First-principles data

SiO2 (silicon(IV) oxide) (space group No. 180), +0.5% uniaxial strain along [1-100] by DFT-PBE → calculated Eg 5.56 eV; vs measured: unstrained SiO2 (amorphous, fused silica): band gap = 8.9 eV
mercury zinc sulfide HgZn3S4 (space group No. 156), -1.5% biaxial strain in the (0001) plane by PW91 → calculated Eg 0.74 eV
TaWSSe3 (space group No. 156), -3% uniaxial strain along [11-20] by DFT (r2SCAN) → calculated Eg 0.00 eV
Na2VO3 (space group Cmc21), on the lattice of Na2SiO3 by DFT-PBE → calculated Eg 0.53 eV
strontium aluminum zirconium oxide SrAl2ZrO6 (space group No. 121), at 2.5 GPa by PBE0@PBE → calculated Eg 5.43 eV
Al4AsSb3 (space group No. 160), +3% biaxial strain in the (0001) plane, other dimensions held by DFT-PBEsol → calculated Eg 0.27 eV
GeSe2 (germanium(IV) selenide) (space group No. 122), +1.5% uniaxial strain along [001] by DFT-PBEsol → calculated Eg 1.08 eV; vs measured: unstrained GeSe2 (amorphous): optical gap = 2.24 eV (298 K, approximate)
LaZrNO2 (space group No. 51) by HSE06@PBE → calculated Eg 2.55 eV; vs measured: LaZrNO2 (Pnma): band gap = 2.8 eV